Simulation summary

When SnGe3Pb6 in R3m is calculated with HISS, the theoretical band gap is 0.00 eV.
When PtSCl2 in P-1 (-2.4% biaxial strain in the (100) plane) is calculated with DD-RSH-CAM, the theoretical smallest direct gap is 3.555 eV.
We ran PET-OMat-S (machine-learned potential) on ZrMn2Pd9 in P4/mmm and found that its formation energy is -0.45 eV per atom.
We ran HSE12s on Nb2BiS6 in C2/m (biaxially strained by -1% in the (001) plane) and found that its theoretical band gap is 0.00 eV.
We ran HSE06 on Ca2In3GaB4O14 in R3 and found that its theoretical smallest direct gap is 4.445 eV.
When V2Se5 in P21/m is calculated with r2SCAN+D3(BJ), the mean distance from the Se site to its first shell of neighbours is 2.423 Å.
When Y2Ga2Se in R-3m (biaxially strained by -1.5% in the (0001) plane) is calculated with PBEsol, the volume is 21.2 Å³ per atom.
We ran AM05 on ZrMnZn3Hg in R3m (+1.6% uniaxial strain along [0001]) and found that its net magnetic moment is 0.21 μB per atom.
When C7H9NO2S in P1 (at a pressure of 2 GPa) is calculated with HSE06+D3(BJ), the theoretical band gap is 4.89 eV.
When Ag2ZnSiS2Te2 in C2 is calculated with HSE06, the onset of strong absorption (10 per μm) is 2.851 eV, the reflectance at 589 nm is 24.83 %, the refractive index at 589 nm is 2.983, the extinction coefficient at 589 nm is 0.095, the refractive index at 193 nm is 2.215 and the extinction coefficient at 193 nm is 1.906.
When a sheet of CdF2 is calculated with HSE06@PBE, the theoretical band gap is 5.88 eV.
We ran r2SCAN on monoclinic zirconia in P21/c and found that its density is 5.770 g/cm³, its mean distance to the nearest neighbour is 2.089 Å, its lattice constant a is 5.156 Å, its lattice constant b is 5.229 Å, its lattice constant c is 5.333 Å and its β of the conventional cell is 99.39 °. In the lab, ZrO2 (P21/c) shows a density of 5.7 g/cm³ (monoclinic) and a = 5.148, b = 5.203, c = 5.316 Å (on the paper's own axes).
When Ag7Ga2 in P-3m1 (+2% strain applied along the [0001] axis) is calculated with SevenNet-0 (machine-learned potential), the volume is 17.8 Å³ per atom.
When Co2Ag2Cu3 in R3m (at a pressure of 9 GPa) is calculated with r2SCAN, the density of states within about 0.2 eV of the Fermi level is 0.443 states/eV per atom, the spin polarisation near the Fermi level is -39.84 % and the largest spin moment on one atom is 1.944 μB.
When AlPd2Cu in P4/mmm is calculated with LDA, the formation energy is -0.65 eV per atom.
We ran HSE06+D3 on CTe2 in Cmce (at 0.5 GPa) and found that its theoretical band gap is 1.00 eV.
We ran SevenNet-l3i5+D3(BJ) (machine-learned potential) on C6H8Tl2O4 in P-1 and found that its formation energy is -0.34 eV per atom.
We ran PBEsol on CdNi3O4 in Pm-3n and found that its density of states within about 0.4 eV of the Fermi level is 0.410 states/eV per atom.
We ran PBEsol on MnGaGe in P4/nmm (biaxially strained by +3.6% in the (001) plane) and found that its volume is 15.1 Å³ per atom.
We ran r2SCAN on CaLaAgSe3 in P21/m and found that its median energy of the optical transitions is 5.194 eV.
When C2H6Cl5SeTa in Cmc21 (biaxially strained by +1% in the (001) plane) is calculated with r2SCANh, the theoretical band gap is 3.26 eV.
We ran PET-MAD-S 1.6 (machine-learned potential) on BaYBi in I4/mmm and found that its elastic constant C44 is 13.68 GPa, its Poisson's ratio (Hill average) is 0.286, its longitudinal speed of sound in a polycrystal is 2.970 km/s, its transverse speed of sound in a polycrystal is 1.625 km/s and its elastic Debye temperature is 161.7 K.
We ran HSE06 on Ba4SnCl10 in I4/m and found that its density is 3.557 g/cm³, its mean distance to the nearest neighbour is 3.090 Å, its lattice constant a is 11.47 Å, its lattice constant c is 7.257 Å and its mean distance from the Cl site to its first shell of neighbours is 3.402 Å.
We ran PBEsol on CaNiN in P4/mmm (+0.8% uniaxial strain along [001]) and found that its volume is 14.6 Å³ per atom. As measured, unstrained CaNiN (P42/mmc) has a volume of 14.98 Å³/atom (diffraction).
We ran PET-MAD-S 1.6 (machine-learned potential) on HfTiGe in P-62m and found that its elastic constant C44 is 87.34 GPa, its Poisson's ratio (Hill average) is 0.261, its longitudinal speed of sound in a polycrystal is 4.747 km/s, its transverse speed of sound in a polycrystal is 2.700 km/s and its elastic Debye temperature is 342.8 K.
When Pd4Au5 in I4/mmm is calculated with EAM (force field), the lowest optical phonon at the zone centre (negative if imaginary) is 77.37 cm⁻¹.
When WBO4 in I-4 is calculated with PET-OMat-S (machine-learned potential) (remark: doubtful: it relaxed to a cell whose proportions differ from the given one's by over 8%), the shear modulus (Hill average) is 17.89 GPa, the Young's modulus (Hill average) is 41.11 GPa, the elastic constant C11 is 65.79 GPa, the elastic constant C12 is -29.06 GPa, the elastic constant C13 is 17.58 GPa and the elastic constant C33 is 42.87 GPa.
When Ag2SiS3 in P21/c is calculated with LAK, the theoretical band gap is 2.21 eV.
We ran optPBE-vdW on Gd3SnC in Pm-3m and found that its net magnetic moment is 4.28 μB per atom.
When MgSnSeTe in P3m1 is calculated with rVV10, the elastic constant C44 is 4.74 GPa and the Poisson's ratio (Hill average) is 0.358.
When TiWSe4 in P2/m (same cell size and shape as HfWSe4) is calculated with LDA, the density of states within about 0.2 eV of the Fermi level is 0.691 states/eV per atom.
When SO3 (sulfur trioxide) in P21/c (strained +6.75% in shear between [001] and [010]) is calculated with HSE06+BSE, the binding energy of the lowest direct exciton is 2.233 eV, the energy of the lowest bright exciton is 5.805 eV, the onset of strong absorption (10 per μm) is 5.661 eV, the reflectance at 589 nm is 6.735 % and the refractive index at 589 nm is 1.701.